Calculated properties

With r2SCAN+U, we obtain for CoThBr6 (R-3) a net moment of 0.0 μB/atom.

With hybrid DFT (HSE06), we obtain for EuTiO3 (I4/mcm) a net moment of 0.0 μB/atom. When EuTiO3 (I4/mcm) is measured, the saturation moment per atom is 1.346 μB (perovskite, slightly tetragonal at low temperature, powder, SQUID magnetometry).

With DFT (PBE), we obtain for dolerophanite (copper(II) oxysulfate) a net moment of 0.0 μB/atom. As measured, CuS0.5O2.5 (alloy, C2/m) has a saturation moment per atom of 0.0575 μB (along b, 1.5 K, neutron diffraction).

Calculations on K2Ni(CO3)2 (R-3m, no. 166) with r2SCAN+rVV10 yield a net moment of 0.0 μB/atom.

With DFT (PBE), we obtain for KCoO2 (P4/nmm, no. 129) a net moment of 0.0 μB/atom.

Calculations on Ba2Pt4CuSn (I-42m, no. 121) with DFT (r2SCAN) yield a net moment of 0.0 μB/atom.

With DFT (r2SCAN), we obtain for La2NiVO6 (P21/c) (remark: the magnetic order is undecided) a net moment of 0.3 μB/atom.

With DFT (PBE), we obtain for clinopyroxene magnesium metagermanate (C2/c, no. 15) a net moment of 0.0 μB/atom.

With r2SCANh, we obtain for ScBN2 (I-42d, no. 122) a net moment of 0.0 μB/atom.

With LAK, we obtain for CaZn2P2 (P-3m1, no. 164) a net moment of 0.0 μB/atom.

With r2SCAN+rVV10, we obtain for Sc5SbS5Cl8 (Pm) a net moment of 0.0 μB/atom.

Calculations on double perovskite La2FeIrO6 with DFT (r2SCAN) yield a net moment of 0.0 μB/atom.

With DFT (r2SCAN), we obtain for LiCuFe2Se4 (Fmm2, no. 42) a net moment of 0.0 μB/atom.

With DFT (r2SCAN), we obtain for Cu2B2S3 (Cmcm, no. 63) a net moment of 0.0 μB/atom.

Calculations on MnNbO4 (C2/m, no. 12) with r2SCAN+U yield a net moment of 0.0 μB/atom.

Calculations on La2MnSiN4 (I-4, no. 82) with DFT (r2SCAN) yield a net moment of 0.0 μB/atom.